First-principles data

rhombohedral Ba1 C1 N2 (space group R-3m), -0.5% (0001) biaxial strain by evGW0@r2SCAN → calculated bandgap energy 4.66 eV
rhombohedral Br6 Sr1 Th1 (space group R-3), biaxially strained by +2% in the (0001) plane, cell otherwise fixed by DFT (PBEsol) → ε(0) 7.7
3R-WSe2 (space group R3m) by HISS → calculated minimum vertical band gap 2.102 eV [expt.: WSe2 (2H, P63/mmc): smallest direct gap 1.71 eV (77 K, A exciton transition energy, exciton binding not added)]
orthorhombic ordered Ba0.75Ca0.25Te (space group Cmmm) by GLLB-SC → hole effective mass (harmonic mean over directions) 0.437 m0
Cs2BaCl4 (space group I4/mmm) by r2SCAN meta-GGA (remark: without LO-TO splitting) → highest phonon wavenumber at q = 0 (without LO–TO splitting) 231 cm^-1
triclinic ordered Cs0.25Rb0.75HSe (space group P1) by DFT (PBEsol) (remark: without LO-TO splitting) → highest phonon wavenumber at q = 0 (without LO–TO splitting) 2281 cm^-1
trigonal As1 Ga4 N3 (space group P3m1), uniaxial strain ε = +3% along [1-100] by r2SCAN meta-GGA → V/N 14.0 A^3/atom
α-quartz SiO2 (space group P3221), at 4 GPa by DFT (PBEsol) (remark: without LO-TO splitting) → highest phonon wavenumber at q = 0 (without LO–TO splitting) 1126 cm^-1 [expt.: SiO2 (P3221) at ambient pressure: highest zone-centre phonon 1157 cm⁻¹ (1.5 K, infrared reflectivity fit)]
cubic Al1 Au2 Ce1 (space group Fm-3m), lattice fixed to that of CeAu2In by TASK → calculated bandgap energy 0.00 eV
tetragonal Ag1 Pt2 Zn1 (space group P4/mmm), at 6 GPa by r2SCAN meta-GGA (remark: doubtful) → average electron speed at the Fermi level 10.20 10⁵ m/s
hexagonal Cu1 In1 (space group P6_3/mmc), +3% strain along the [1-100] axis, no transverse cell relaxation by MACE-MPA-0 (machine-learned potential) (remark: without LO-TO splitting) → highest phonon wavenumber at q = 0 (without LO–TO splitting) 201 cm^-1
hexagonal In1 Ni6 Sb1 (space group P-6m2) by PBEsol+DMFT → largest screened d-shell local moment in the paramagnetic phase 0.106 μB, maximum equal-time d-shell moment 0.987 μB, quasiparticle mass renormalization 1.571
rhombohedral ordered In0.25Ga0.75P0.75Sb0.25 (space group R3m), +0.5% (0001) biaxial strain by r2SCAN meta-GGA → strain perpendicular to the (0001) plane -0.223 %
CaMg2Te3 (space group Immm) by evGW0@r2SCAN (remark: doubtful: differences from other cells or methods may come from unequal k-meshes, smearings or other settings) → calculated bandgap energy 1.90 eV
half-Heusler YPdSb, -1.2% (001) biaxial strain by r2SCAN meta-GGA → density ρ 7.502 g/cm3, average nearest-neighbour interatomic distance 2.836 angstrom, shortest bond length from Pd to its first coordination sphere 2.836 angstrom, maximum distance from Pd to its first-shell neighbors 2.836 angstrom, strain perpendicular to the (001) plane 1.075 %
tetragonal As2 Au1 In3 Te2 (space group P-4m2), applied [110]–[001] shear of +2.25% by r2SCAN meta-GGA → frequency of the lowest Γ-point optical mode (negative values denote imaginary frequencies) 15.75 cm^-1
TiO2-II (space group Pbcn), -1.5% (001) biaxial strain by MACE-MPA-0 (machine-learned potential) → V/N 10.4 A^3/atom [expt.: unstrained TiO2 (P42/mnm): volume 10.38 Å³/atom (diffraction)]
ScCuZn2 (space group Fm-3m) by DFT (PBEsol) → V/N 14.6 A^3/atom
Mn3CdN (space group Pm-3m) by DFT (PBEsol) (remark: not the ground state) → bulk modulus B 204 GPa
SbTe2Se3 (space group Pm) by DFT (PBEsol) → ΔE_f -0.07 eV atom⁻¹
tetragonal Ca1 N1 Pd1 (space group P4/mmm) by r2SCAN meta-GGA → V/N 16.3 A^3/atom
beta-As2Te3 (space group R-3m), +0.8% biaxial strain in the (0001) plane by r2SCAN+D3(BJ) → V/N 28.2 A^3/atom [expt.: unstrained As2Te3 (C2/m): volume 28.25 Å³/atom (diffraction)]
trigonal Nb2 Ru1 (space group P-3m1), at 8 GPa by MS0 → electronic DOS in a window of about ±0.2 eV centered on the Fermi energy 0.416 states/eV per atom
orthorhombic C3 Mo4 (space group Cmmm) by r2SCAN meta-GGA → density ρ 8.927 g/cm3, average nearest-neighbour interatomic distance 2.146 angstrom, unit cell dimension a 6.046 angstrom, lattice constant b 8.560 angstrom, c 3.018 angstrom, average Mo-site bond length (first coordination sphere) 2.163 angstrom
tetragonal Mo3 Pt1 Rh2 (space group P4/mmm) by HSE06 hybrid DFT → ΔE_f -0.25 eV atom⁻¹
MoNb2Ru3 (space group P4/mmm) by BEEF-vdW → electronic DOS in a window of about ±0.2 eV centered on the Fermi energy 1.308 states/eV per atom
monoclinic O1 S5 Sr1 Ta2 (space group Cm), uniaxial strain ε = -1% along [001] by r2SCAN+rVV10 → calculated bandgap energy 1.59 eV
trigonal Cu1 Ni1 Sb2 (space group P-3m1), biaxially strained by +2% in the (11-20) plane, cell otherwise fixed by TPSS → electronic DOS in a window of about ±0.2 eV centered on the Fermi energy 0.385 states/eV per atom, average electron speed at the Fermi level 7.292 10⁵ m/s
B3 BeS, +2% strain along the [110] axis, no transverse cell relaxation by HSE06+BSE → BSE refractive index at 589 nm 2.495
rhombohedral C1 P1 Sc2 (space group R-3m) by r2SCAN meta-GGA → density ρ 3.547 g/cm3, average nearest-neighbour interatomic distance 2.417 angstrom, unit cell dimension a 3.369 angstrom, c 18.98 angstrom, average C-site bond length (6 nearest neighbors) 2.313 angstrom
InGa3PSb2As (space group Pmm2), -1% uniaxial strain along [001] by SevenNet-l3i5 (machine-learned potential) (remark: without LO-TO splitting) → highest phonon wavenumber at q = 0 (without LO–TO splitting) 317 cm^-1
tetragonal Pd2 Pt1 Sn1 (space group P4/mmm), -4.5% (001) biaxial strain by LAK → electronic DOS in a window of about ±0.2 eV centered on the Fermi energy 0.187 states/eV per atom, average electron speed at the Fermi level 3.573 10⁵ m/s, ΔE vs. the undeformed cell 56.76 meV per atom, ⟨σ_∥⟩ (tension positive) -13.22 GPa